{"formula": "wurtzite AlSb", "xc": "PBE", "lattice parameter a [angstrom]": 4.395, "lattice constant c [angstrom]": 7.232, "crystal density [g/cm^3]": 4.084, "mean distance to the closest neighbouring atom [angstrom]": 2.696, "shortest Sb nearest-neighbour distance [angstrom]": 2.696, "d_max from Sb to its first coordination shell [angstrom]": 2.706, "measured": "AlSb (F-43m): density = 4218 kg/m³ (298 K)"}
{"formula": "B2CoNi3", "sg": "Fmm2", "xc": "PBE", "lattice parameter a [angstrom]": 4.232, "cell length b [angstrom]": 7.047, "lattice constant c [angstrom]": 7.042, "crystal density [g/cm^3]": 8.117, "mean distance to the closest neighbouring atom [angstrom]": 2.124}
{"formula": "GeNiPtSi", "sg": "Pm", "xc": "PBE", "lattice parameter a [angstrom]": 5.491, "cell length b [angstrom]": 3.567, "lattice constant c [angstrom]": 5.998, "crystal density [g/cm^3]": 10.02, "mean distance to the closest neighbouring atom [angstrom]": 2.400, "conventional-cell β [°]": 90.29}
{"formula": "GaO3Sc", "sg": "R3c", "case": "at p = 5 GPa", "xc": "PBE", "lattice parameter a [angstrom]": 5.179, "lattice constant c [angstrom]": 13.75, "crystal density [g/cm^3]": 5.077, "mean distance to the closest neighbouring atom [angstrom]": 1.961, "shortest Sc nearest-neighbour distance [angstrom]": 2.056, "d_max from Sc to its first coordination shell [angstrom]": 2.172}
{"formula": "ferroelectric LiNbO3", "sg": "R3c", "case": "-3% biaxial strain in the (0001) plane", "xc": "LDA", "lattice parameter a [angstrom]": 4.920, "lattice constant c [angstrom]": 13.97, "crystal density [g/cm^3]": 5.032, "mean distance to the closest neighbouring atom [angstrom]": 1.887, "shortest Li nearest-neighbour distance [angstrom]": 1.939, "d_max from Li to its first coordination shell [angstrom]": 2.165, "measured": "unstrained LiNbO3 (R3c): a = 5.15, c = 13.864 Å (single crystal, 298 K, congruent composition), density = 4.64 g/cm³ (298 K)"}
{"formula": "Co2La3Ni11Si2", "sg": "Cmmm", "xc": "PBE", "lattice parameter a [angstrom]": 5.145, "cell length b [angstrom]": 8.862, "lattice constant c [angstrom]": 11.40}
{"formula": "ordered Ge0.5Sn2.5N4", "sg": "F-43m", "xc": "PBEsol", "lattice parameter a [angstrom]": 8.917, "crystal density [g/cm^3]": 7.292, "mean distance to the closest neighbouring atom [angstrom]": 2.055}
{"formula": "C15 LuFe2", "sg": "Fd-3m", "case": "spins ferromagnetic", "xc": "PBE", "lattice parameter a [angstrom]": 7.147, "crystal density [g/cm^3]": 10.43, "mean distance to the closest neighbouring atom [angstrom]": 2.672, "measured": "LuFe2 (C15 Cu2Mg type, Fd-3m): a = 7.222 Å"}
{"formula": "MgAuGa", "sg": "P-62m", "case": "-2% biaxial strain in the (11-20) plane", "xc": "r2SCAN", "lattice parameter a [angstrom]": 7.284, "lattice constant c [angstrom]": 3.318, "crystal density [g/cm^3]": 9.327, "mean distance to the closest neighbouring atom [angstrom]": 2.687, "shortest Mg nearest-neighbour distance [angstrom]": 2.780, "d_max from Mg to its first coordination shell [angstrom]": 3.318, "measured": "unstrained MgAuGa (P-62m): a = 7.368, c = 3.374 Å (296 K, X-ray diffraction)"}
{"formula": "ordered HfSn0.5Si0.25Ge0.25O4", "sg": "P-4m2", "xc": "PBEsol", "lattice parameter a [angstrom]": 6.713, "lattice constant c [angstrom]": 6.445, "crystal density [g/cm^3]": 7.478, "mean distance to the closest neighbouring atom [angstrom]": 1.863, "shortest Si nearest-neighbour distance [angstrom]": 1.653, "d_max from Si to its first coordination shell [angstrom]": 1.653}
{"formula": "Eu3Rh8C6", "sg": "Fmmm", "xc": "PBE+U", "lattice parameter a [angstrom]": 5.436, "cell length b [angstrom]": 10.22, "lattice constant c [angstrom]": 16.70}
{"formula": "ordered Sr0.5Ca0.5RuO3", "sg": "I-42m", "xc": "r2SCAN", "lattice parameter a [angstrom]": 5.454, "lattice constant c [angstrom]": 7.960, "crystal density [g/cm^3]": 5.972, "mean distance to the closest neighbouring atom [angstrom]": 2.083, "shortest O nearest-neighbour distance [angstrom]": 1.981, "d_max from O to its first coordination shell [angstrom]": 1.990}
{"formula": "ordered Ba0.5Sr0.5TiO3", "sg": "P4/mmm", "xc": "PBE", "lattice parameter a [angstrom]": 3.987, "lattice constant c [angstrom]": 7.970, "crystal density [g/cm^3]": 5.462, "mean distance to the closest neighbouring atom [angstrom]": 2.146}
{"formula": "N4Nb2TaZr", "sg": "R-3m", "case": "at p = 4 GPa", "xc": "PBEsol", "lattice parameter a [angstrom]": 3.113, "lattice constant c [angstrom]": 30.47, "crystal density [g/cm^3]": 10.02, "mean distance to the closest neighbouring atom [angstrom]": 2.183, "shortest N nearest-neighbour distance [angstrom]": 2.160, "d_max from N to its first coordination shell [angstrom]": 2.236}
{"formula": "GaN3Sc2", "sg": "P-3m1", "case": "(0001) plane strained biaxially by -0.75%", "xc": "PBE", "lattice parameter a [angstrom]": 3.137, "lattice constant c [angstrom]": 7.613, "crystal density [g/cm^3]": 5.160, "mean distance to the closest neighbouring atom [angstrom]": 2.201, "shortest Sc nearest-neighbour distance [angstrom]": 2.222, "d_max from Sc to its first coordination shell [angstrom]": 2.241}
{"formula": "CuGaSSe", "sg": "Cc", "case": "(100) plane strained biaxially by -2.4%", "xc": "PBE", "lattice parameter a [angstrom]": 7.863, "cell length b [angstrom]": 7.649, "lattice constant c [angstrom]": 6.561, "crystal density [g/cm^3]": 4.972, "mean distance to the closest neighbouring atom [angstrom]": 2.328, "shortest Se nearest-neighbour distance [angstrom]": 2.426}
{"formula": "Au4FN", "sg": "P-43m", "xc": "PBEsol", "remark": "doubtful", "lattice parameter a [angstrom]": 4.810, "mean distance to the closest neighbouring atom [angstrom]": 2.017, "shortest Au nearest-neighbour distance [angstrom]": 1.984}
{"formula": "NbSe5Ta", "sg": "I4mm", "xc": "PBEsol", "lattice parameter a [angstrom]": 6.766, "lattice constant c [angstrom]": 11.89, "crystal density [g/cm^3]": 4.079, "mean distance to the closest neighbouring atom [angstrom]": 2.426, "shortest Nb nearest-neighbour distance [angstrom]": 2.392, "d_max from Nb to its first coordination shell [angstrom]": 2.467}
{"formula": "clinoenstatite (MgO3Si)", "sg": "P21/c", "case": "(010) plane strained biaxially by +1.6%", "xc": "r2SCAN", "lattice parameter a [angstrom]": 9.525, "cell length b [angstrom]": 8.709, "lattice constant c [angstrom]": 5.248, "crystal density [g/cm^3]": 3.147, "mean distance to the closest neighbouring atom [angstrom]": 1.698, "shortest O nearest-neighbour distance [angstrom]": 1.592, "measured": "MgO3Si (P21/c): a = 9.619, b = 8.832, c = 5.177 Å (on the paper's own axes); unstrained MgO3Si (clinoenstatite, P21/c): density = 3.19 g/cm³ (theoretical density)"}
{"formula": "Fe5Ni5Y2", "sg": "Amm2", "case": "(001) plane strained biaxially by +2%", "xc": "PBE", "lattice parameter a [angstrom]": 8.191, "cell length b [angstrom]": 4.950, "lattice constant c [angstrom]": 8.576, "crystal density [g/cm^3]": 7.168, "mean distance to the closest neighbouring atom [angstrom]": 2.528, "shortest Y nearest-neighbour distance [angstrom]": 2.787}
{"formula": "ordered ZnGe0.5Si0.5N2", "sg": "P21", "case": "(001) plane strained biaxially by +3%", "xc": "PBEsol", "lattice parameter a [angstrom]": 5.505, "cell length b [angstrom]": 5.255, "lattice constant c [angstrom]": 6.211, "crystal density [g/cm^3]": 5.314, "mean distance to the closest neighbouring atom [angstrom]": 1.860, "shortest Ge nearest-neighbour distance [angstrom]": 1.858}
{"formula": "NiO4Rb6", "sg": "P63mc", "xc": "PBE+U", "lattice parameter a [angstrom]": 9.067, "lattice constant c [angstrom]": 6.943}
{"formula": "Fe2O3", "sg": "R-3c", "case": "(0001) plane strained biaxially by -3%", "xc": "PBEsol", "lattice parameter a [angstrom]": 4.587, "lattice constant c [angstrom]": 13.77, "crystal density [g/cm^3]": 6.343, "mean distance to the closest neighbouring atom [angstrom]": 1.861, "shortest O nearest-neighbour distance [angstrom]": 1.861, "d_max from O to its first coordination shell [angstrom]": 1.944, "measured": "unstrained Fe2O3 (hematite, R-3c): density = 5.26 g/cm³ (from specific gravity); unstrained Fe2O3 (α, R-3c): a = 5.035, c = 13.749 Å (298 K)"}
{"formula": "GaAlAs2", "sg": "P3m1", "case": "P3m1 order with 33% unlike pairs", "xc": "PBEsol", "lattice parameter a [angstrom]": 4.010, "lattice constant c [angstrom]": 19.81, "crystal density [g/cm^3]": 4.452, "mean distance to the closest neighbouring atom [angstrom]": 2.460}
{"formula": "ordered Sn0.25Si0.75", "sg": "P3m1", "case": "-1.6% uniaxial strain parallel to [11-20]", "xc": "LDA", "lattice parameter a [angstrom]": 3.993, "lattice constant c [angstrom]": 6.642, "crystal density [g/cm^3]": 3.714, "mean distance to the closest neighbouring atom [angstrom]": 2.398, "shortest Si nearest-neighbour distance [angstrom]": 2.347, "d_max from Si to its first coordination shell [angstrom]": 2.577}
{"formula": "Li2AgF3", "sg": "P-3m1", "xc": "PBE", "lattice parameter a [angstrom]": 2.966, "lattice constant c [angstrom]": 8.216, "crystal density [g/cm^3]": 4.742, "mean distance to the closest neighbouring atom [angstrom]": 2.124, "smallest separation between any silver atom and another atom [angstrom]": 2.509}
{"formula": "Sn3Si5", "sg": "R3m", "case": "+1% biaxial strain in the (0001) plane", "xc": "PBE", "lattice parameter a [angstrom]": 4.228, "lattice constant c [angstrom]": 40.93, "crystal density [g/cm^3]": 3.905, "mean distance to the closest neighbouring atom [angstrom]": 2.535, "shortest Sn nearest-neighbour distance [angstrom]": 2.604, "d_max from Sn to its first coordination shell [angstrom]": 2.636}
{"formula": "GaIn2P2Sb", "sg": "P3m1", "xc": "PBEsol", "lattice parameter a [angstrom]": 4.191, "lattice constant c [angstrom]": 10.40, "crystal density [g/cm^3]": 5.072, "mean distance to the closest neighbouring atom [angstrom]": 2.506}
{"formula": "hcp Hf", "sg": "P63/mmc", "xc": "r2SCAN", "lattice parameter a [angstrom]": 3.199, "lattice constant c [angstrom]": 5.040, "crystal density [g/cm^3]": 13.27, "mean distance to the closest neighbouring atom [angstrom]": 3.124, "measured": "a = 3.19 Å (hexagonal), density = 13.2 g/cm³ (hcp)"}
{"formula": "Fe2In", "sg": "Cmmm", "xc": "PBEsol", "remark": "not the ground state", "lattice parameter a [angstrom]": 4.207, "cell length b [angstrom]": 7.343, "lattice constant c [angstrom]": 2.725, "crystal density [g/cm^3]": 8.936, "mean distance to the closest neighbouring atom [angstrom]": 2.521}
{"formula": "ordered Al0.5Ga0.5BN2", "sg": "Amm2", "xc": "PBEsol", "lattice parameter a [angstrom]": 2.805, "cell length b [angstrom]": 5.604, "lattice constant c [angstrom]": 8.353, "crystal density [g/cm^3]": 4.409, "mean distance to the closest neighbouring atom [angstrom]": 1.692}
{"formula": "HfZr3O8", "sg": "C2/m", "case": "at 4 GPa", "xc": "r2SCAN", "lattice parameter a [angstrom]": 11.85, "cell length b [angstrom]": 3.572, "lattice constant c [angstrom]": 6.188, "crystal density [g/cm^3]": 7.470, "mean distance to the closest neighbouring atom [angstrom]": 2.178, "shortest Hf nearest-neighbour distance [angstrom]": 2.169}